First-principles data

Li4PdPt3 in P-6m2, no. 187 by optB86b-vdW -> volume per atom 14 A^3/atom
CdSb2Se in P63/mmc, no. 194 by r²SCAN+rVV10 -> volume per atom 33 A^3/atom
iodine (I) in Immm, no. 71, NSP calculation by r²SCAN+D4 -> volume per atom 42 A^3/atom [experiment: I (Cmce): volume = 42.63 Å³/atom (diffraction)]
SrPb2As2 in P-3m1 by r²SCAN+rVV10 -> volume per atom 31 A^3/atom